When a Te substitutional on Cl in a sheet of ScOCl (scandium oxychloride) (1-in-8 replacement) is calculated with hybrid DFT (HSE06), the energy of substitution is 3.22 eV.
We ran DFT (r2SCAN) on Nb3Rh7(100) surface (C2/m) (6.9 Å thick layer) and found that its vacuum work function is 3.90 eV.
When a freestanding sheet of HfS2Se4Sn2 is calculated with r²SCAN+rVV10, the valence band maximum below the vacuum level is 6.24 eV.
We ran Hartree-Fock on a Zn substitutional on Ga (site 2 of 8) in ordered GaSe0.625S0.375 (P3m1) (1-in-24 replacement) (remark: doubtful) and found that its net magnetic moment of the simulation cell (spin only) is 1 μ_B.
We ran r²SCAN+SOC on a neutral vacant Mg site in BaMgS4Si (P2_1/m) (28-atom supercell, elemental reference states) and found that its ΔE_f is 3.98 eV.
When Pt3Sn2(001) surface (Pnma) (8.8 Å thick layer) is calculated with DFT (r2SCAN), the surface formation energy is 0.87 J/m2.
When an In substitutional on Sn in Ge11Sn (R3) (1-in-4 replacement) is calculated with DFT (r2SCAN), the energy of substitution is 0.29 eV.
When a sheet of MoSSe is calculated with HISS, the valence band maximum below the vacuum level is 6.23 eV.
We ran DD-r²SCANH on C substituting for N (site 5 of 5) in Sc3In3Ga2N8 (C2/m) (1 in 24) and found that its calculated E_LUMO − E_HOMO is 1.235 eV, its net magnetic moment of the simulation cell (spin only) is 1 μ_B and its highest spin moment of any atom is 0.568 μ_B.
We ran SevenNet-l3i5 (machine-learned potential) on Al3GaS4Se4Zn2 (P222) and found that its bulk modulus B is 47 GPa.
We ran DFT (r2SCAN) on VSi2 (Fddd) and found that its cell volume per atom is 14.2 Å³ per atom. When VSi2 (P6422) is measured, the volume is 12.82 Å³/atom (diffraction).
When a neutral native Se interstitial in ordered HfS1.5Se0.5 (Pm) (24-atom supercell, elemental reference states) is calculated with rVV10, the ΔE_f is 2.09 eV.